Calculated properties

With DFT (LDA), we obtain for a sheet of V2CrS6 [C2/m] (2 layers) (remark: doubtful: the cells may differ in a second way, such as a distortion that only some of them made, so their differences needn't come from the stated change) a density of states within about 0.2 eV of the Fermi level of 0.814 states/eV per atom, a spin polarisation near the Fermi level of 2.02 % and a largest spin moment on one atom of 1.925 μB.
Calculations on the neutral Ce vacancy (6-fold site) in CePt4B [P6/mmm] (36-atom cell, from the pure elements) with PET-OMat-S (machine-learned potential) yield a formation energy of 4.76 eV.
With DFT (LDA), we obtain for Sb substituting for Sn (site 3 of 3) in Sn3Ge4 [P-1] (1 in 12) (remark: doubtful: it includes the strain energy of another functional's geometry) a substitution energy of 0.58 eV.
With DFT-PBEsol, we obtain for Ag on the Sb site (3-fold site) in Sb4Te3 [R-3m] (1 in 16) a substitution energy of 0.89 eV.
With r2SCAN+rVV10, we obtain for Mn on the W site in scheelite-type barium tungsten oxide (1 in 4) a theoretical widest gap near the Fermi level of 1.569 eV and a theoretical gap between filled and empty levels of 0.291 eV.
Calculations on Ni7PdCu2Ag2 [P1] with DFT-PBEsol yield a density of states within about 0.4 eV of the Fermi level of 1.425 states/eV per atom, a spin polarisation near the Fermi level of -48.49 %, a largest spin moment on one atom of 0.513 μB and an energy of mixing from Pd4CuAg and Ni4CuAg in the C2/m structure of 10.04 meV/atom.
Calculations on In on the Mg site (next to 6 Mg and 8 Y) in Mg3Y4Ga [P4/mmm] (1 in 12) with mBEEF (remark: doubtful: it includes the strain energy of another functional's geometry) yield a substitution energy of -1.27 eV.
With vdW-DF-cx, we obtain for Li substituting for Zn (site 2 of 3) in Sr2Zn4InAl3 [C222] (1 in 12) a density of states within about 0.4 eV of the Fermi level of 0.403 states/eV per atom.
With DFT (LDA), we obtain for S substituting for F (site 2 of 4) in BaBr2F8 [I-4] (1 in 32) (remark: doubtful: it includes the strain energy of another functional's geometry) a substitution energy of 3.89 eV.
With hybrid DFT (HSE06), we obtain for a (100)-oriented surface of Ir3CuZn4 [I4/mmm] (4.2 Å film) a theoretical band gap of 0.00 eV.
With DFT (r2SCAN), we obtain for W substituting for Cu in Cu3N [Pm-3m] (1 in 24) a lattice constant a of 3.811 Å, a mean distance from the doped site to its 2 nearest neighbours of 1.964 Å and a change in volume per atom of 1.750 %.
With SOGGA, we obtain for Zr substituting for Nb (15-fold site) in Nb6Zn7 [R-3m] (1 in 24) (remark: doubtful: it includes the strain energy of another functional's geometry) a substitution energy of -0.24 eV.
Calculations on a neutral O interstitial in Cu5ZnO8 [F-43m] (28-atom cell, from the pure elements) with DFT-PBEsol (remark: doubtful) yield a formation energy of 1.14 eV.
With WC, we obtain for niobium diarsenide [C2/m] a theoretical band gap of 0.00 eV. Experiment gives NbAs2 (C2/m) a band gap of 0 eV (a metal, no gap).
Calculations on the (110) surface of BeCdO2 [I-42d] (9.8 Å film) with HSE03 yield a theoretical band gap of 2.89 eV.
Calculations on a neutral S-on-Se antisite in Pb4S2SeTe [C2] (32-atom cell, from the pure elements) with DFT (r2SCAN) yield a formation energy of 0.09 eV.